| Compound | Space group | System | measured | Theory | Remark | Result |
|---|---|---|---|---|---|---|
| Mo<sub>8</sub>SiGe<sub>3</sub> | P422 | - | - | AM05 | - | density of states N(E) averaged over approximately E<sub>F</sub> ± 0.4 eV 0.799 states/eV per atom |
| Zn<sub>3</sub>Cd<sub>3</sub>S<sub>2</sub>Te<sub>4</sub> | P3m1 | - | - | MACE-MPA-0 (machine-learned potential) | - | formation energy -0.50 eV atom⁻¹ |
| Au<sub>2</sub>BrI | P-42<sub>1</sub>m | at 0.5 GPa | - | r²SCAN+D3(BJ) | - | volume 29.1 A^3/atom |
| SnCuNa<sub>2</sub>Cl<sub>6</sub> | R3 | - | - | PET-MAD-S 1.6 (machine-learned potential) | - | elastic stiffness constant C<sub>44</sub> 11.76 GPa; Voigt-Reuss-Hill Poisson ratio ν<sub>VRH</sub> 0.351; longitudinal sound velocity v<sub>l</sub> (polycrystalline) 4.030 km/s; transverse acoustic velocity v<sub>T</sub> in polycrystalline form 1.932 km/s; Debye temperature (elastic) 224.4 K |
| PdBaO<sub>3</sub> | P6<sub>3</sub>mc | uniaxially strained by +1.2% along [11-20] | - | LMBJ | - | computed smallest direct gap 3.019 eV |
| Ga<sub>5</sub>Mg | P-62m | - | - | WC | doubtful | density of states N(E) averaged over approximately E<sub>F</sub> ± 0.2 eV 0.366 states/eV per atom |
| Hg2Zn4S5Se | R3m | - | - | GGA-PBEsol | - | average electron effective mass 0.08 m_0 |
| CuTi<sub>3</sub> | Pm-3n | - | CuTi3 (P4/mmm): volume = 15.53 Å³/atom (diffraction) | DFT-LDA | - | volume 14.4 A^3/atom |
| MoSi2-type Au2Al | I4/mmm | - | - | DFT-LDA | - | volume 15.9 A^3/atom |
| Zn<sub>2</sub>BeMgSe<sub>4</sub> | P3m1 | - | - | r²SCAN | - | average electron effective mass 0.17 m_0 |
| Zn<sub>3</sub>Hg<sub>3</sub>SeTe<sub>5</sub> | P3m1 | at 1.5 GPa | - | Stillinger-Weber (force field) | - | lowest Γ-point phonon frequency excluding acoustic modes (imaginary reported as negative) 22.14 1/cm |
| Bi<sub>2</sub>In<sub>2</sub>Se<sub>5</sub> | P-3m1 | -4.5% (0001) biaxial strain, out-of-plane dimension fixed | - | HSE06+D3(BJ) | - | E(ε) − E(0) 44.39 meV per atom; average of the two in-plane principal stresses (tension taken as positive) -6.479 GPa |
| ThCaLi<sub>2</sub>Te<sub>4</sub> | P2/m | - | - | GGA-PBEsol | - | lowest Γ-point phonon frequency excluding acoustic modes (imaginary reported as negative) 43.80 1/cm |
| Ag2ScSn | P4/mmm | - | - | SOGGA | - | formation energy -0.35 eV atom⁻¹ |
| Bi<sub>2</sub>MgSrCs<sub>2</sub> | P-4m2 | - | - | r²SCAN | doubtful | harmonic average of the effective mass of holes over crystal directions 0.870 m_0 |
| RuSc<sub>2</sub>PbO<sub>6</sub> | R3 | - | - | PBEsol+SOC | - | total magnetic moment per atom 0.20 μ_B/atom |
| Zn<sub>2</sub>CdMgS<sub>4</sub> | Cm | (001) in-plane biaxial strain of +0.8% | - | r²SCAN | without LO-TO splitting | ω<sub>max</sub>(Γ) 349 1/cm |
| Cd<sub>4</sub>SSe<sub>2</sub>Te | R3m | - | - | r²SCAN | - | lattice parameter a 4.364 Å; lattice parameter c 42.83 Å; theoretical density 5.410 g/cm3; average nearest-neighbour interatomic distance 2.638 Å; smallest first-neighbour distance of cadmium 2.537 Å; longest Cd bond length in the first coordination shell 2.827 Å |
| orthorhombic CrB | - | - | volume = 8.55 Å³/atom (diffraction) | GGA-PBEsol | - | volume 8.1 A^3/atom |
| NaBC | P6<sub>3</sub>/mmc | (0001) in-plane biaxial strain of -1.5% | - | HSE | - | computed smallest direct gap 1.742 eV |
| Cu<sub>3</sub>Pt<sub>2</sub> | R-3m | (0001) in-plane biaxial strain of -1.2% | - | r²SCAN+D3(BJ) | - | volume 12.8 A^3/atom |
| GaFeCo<sub>2</sub> | P4/mmm | - | GaFeCo2 (Fm-3m): volume = 11.80 Å³/atom (diffraction) | r²SCAN | - | volume 11.5 A^3/atom |
| CaO4Br2 | Ccce | on the lattice of SrO4Br2 | - | HSE06+D3 | - | lowest Γ-point phonon frequency excluding acoustic modes (imaginary reported as negative) 73.74 1/cm |
| Pd<sub>2</sub>CoCuAs<sub>2</sub> | P-4m2 | - | - | HSE | - | density of states N(E) averaged over approximately E<sub>F</sub> ± 0.2 eV 0.433 states/eV per atom; spin polarization near the Fermi level -5.40 %; maximum spin magnetic moment on a single atom 2.035 μ_B |
| Ag<sub>2</sub>MgSr<sub>3</sub> | P4/mmm | - | - | r²SCAN | - | computed VBM–CBM gap 0.00 eV |
| Al<sub>3</sub>NAs<sub>2</sub> | I-4m2 | - | - | mBEEF | - | volume 17.6 A^3/atom |
| LaAuS2 | Pnnm | - | - | GGA-PBEsol | - | computed VBM–CBM gap 1.39 eV |
| CuBa<sub>2</sub>O<sub>3</sub> | Immm | uniaxially strained by -1% along [001] | - | r²SCAN | - | volume 17.0 A^3/atom |
| Ta<sub>4</sub>V | R-3m | - | - | r²SCAN | - | ρ(300 K) 26.2 uOhm cm |
| Zn<sub>4</sub>BeMgTe<sub>6</sub> | P3m1 | - | - | GGA-PBEsol | - | formation energy -0.43 eV atom⁻¹ |
| Al<sub>2</sub>CaSrSi<sub>2</sub>O<sub>8</sub>F<sub>2</sub> | C2 | - | - | HSE | doubtful: it includes the strain energy of another functional's geometry | CaAlSiO<sub>4</sub>F–SrAlSiO<sub>4</sub>F mixing energy (C2/c endmembers as reference) 1.116 meV per atom |
| IF | Cmcm | - | - | rVV10 | doubtful: it relaxed to a cell whose proportions differ from the given one's by over 8% | lowest Γ-point phonon frequency excluding acoustic modes (imaginary reported as negative) 10.55 1/cm |